Computed values

Within r2SCAN+rVV10, AlReGe in I4mm is found to have a volume of 14.1 Å³/atom. alpha-Ta2C in P-3m1 was studied in DFT (r2SCAN), where its volume equals 13.8 Å³/atom. When it is measured, the volume is 13.77 Å³/atom (293 K, diffraction). Within DFT (r2SCAN), LaRuGa2 in Pnma is found to have a volume of 19.9 Å³/atom. CuY₃Si₂ in Pnma was studied in DFT (r2SCAN), where its volume equals 22.3 Å³/atom.